Compound	Space group	experiment	Theory	Result
ordered Mn2Ga0.5Al0.5C	P-6m2, #187	-	r²SCAN	reflection dip wavelength λ_dip 690 nm; dip reflectance 51 %
In2RaF8	C2/m, #12	-	r²SCAN	me* 0.46 m₀
V4GaSiC2	P-6m2	-	r²SCAN	real part of the dielectric constant at a wavelength of 633 nm 2.7; ε″(633 nm) 18
In3MnNa3S8	R-3m, #166	-	HSE	calculated band-gap energy 1.48 eV
C32H34	P-1	-	r²SCAN+rVV10 shifted to the HSE06 gap	direct-transition absorption onset at α = 1 × 10⁴ cm⁻¹ 4.83 eV; calculated absorption onset relative to the band gap 0.01 eV; direct-transition absorption onset at α = 10 × 10⁴ cm⁻¹ 4.83 eV; optical absorption coefficient for vertical transitions at a wavelength of 589 nm 0.00 per μm; η_max of an ideal 0.5 μm thick solar cell (direct transitions only) 0.0 %
Np2PaTl3S6	C2/m, #12	-	r²SCAN+rVV10	density of states at the Fermi level with spin-orbit coupling 0.48 per eV per atom
Pt4CuZn8	Pmm2	-	r²SCAN	avg. Bader charge (Pt) -0.86 e; avg. Bader charge (Cu) 0.02 e; avg. Bader charge (Zn) 0.43 e
C3H6N4O5	P21/c, #14	volume = 9.17 Å³/atom (103 K, diffraction)	r²SCAN+rVV10	volume per atom 8.7 Å³/atom
MnPb2KBr8	P2/m, #10	-	r²SCAN+U+rVV10	DOS-weighted average of E − EF over occupied Mn 3d states -3.66 eV; Br 4p orbital occupancy per atom 5.5; DOS-weighted average of E − EF over occupied Br 4p states -1.65 eV
MoPdPt	Pmmm	-	r²SCAN	⟨V_Bader⟩(Mo) 13.1 Å^3; ⟨V_Bader⟩(Pd) 14.8 Å^3; ⟨V_Bader⟩(Pt) 16.9 Å^3
WPr2C2	P42/mnm, #136	-	r²SCAN	density of states at the Fermi level with spin-orbit coupling 0.48 per eV per atom
Rb4BeBr6	Cm	-	r²SCAN+rVV10	volume per atom 35.6 Å³/atom
Ti4Bi8O21	C2, #5	-	r²SCAN+SOC	SOC-induced valence-band spin splitting 9 meV; CB spin splitting 12 meV; SOC-induced spin-splitting parameter α (conduction band) 0.18 eV Å
InSr2SbSe5	Cmc21, #36	-	r²SCAN+rVV10	effective electron mass in the a direction 0.16 m₀; effective electron mass in the c direction 0.29 m₀; me* along b 0.54 m₀
PtBa6S	R-3, #148	-	r²SCAN	volume per atom 50.7 Å³/atom
Pd5FeV2	Pbam, #55	-	r²SCAN	calculated band-gap energy 0.00 eV
GaVTiC	P-6m2, #187	-	r²SCAN	N(EF) 0.46 per eV per atom
RhY2La	Pnma, #62	-	r²SCAN	E_f -0.51 eV/atom
Ag3MnP2O8	P-1, #2	-	r²SCAN+U	elastic stiffness C24 5.0 GPa; elastic stiffness C25 4.3 GPa; elastic stiffness C26 4.6 GPa; elastic stiffness C34 4.5 GPa; elastic stiffness C35 4.9 GPa; elastic stiffness C36 10.4 GPa
indium monosulfide	Pnnm, #58	-	r²SCAN	B0 28 GPa
Pt3Mg2Sc2	R-3m, #166	-	r²SCAN	density of states at the Fermi level with spin-orbit coupling 0.51 per eV per atom; cohesive energy with SOC 4.89 eV/atom
GaZr	I41/amd, #141	-	r²SCAN	nearest-neighbour Ga–Ga distance 2.53 angstrom; nearest-neighbour Zr–Ga distance 2.82 angstrom
InZn2Sc	Cmcm, #63	-	r²SCAN	avg. Bader charge (Sc) 1.42 e; avg. Bader charge (Zn) -0.45 e; avg. Bader charge (In) -0.53 e
lanthanum disilicate	C2/m, #12	-	r²SCAN	La 5d orbital occupancy per atom 1.1; centroid of the occupied La 5d PDOS (E_VBM = 0) -2.49 eV; La 4f orbital occupancy per atom 0.2; centroid of the occupied La 4f PDOS (E_VBM = 0) -1.45 eV; Si 3p orbital occupancy per atom 0.9; centroid of the occupied Si 3p PDOS (E_VBM = 0) -3.62 eV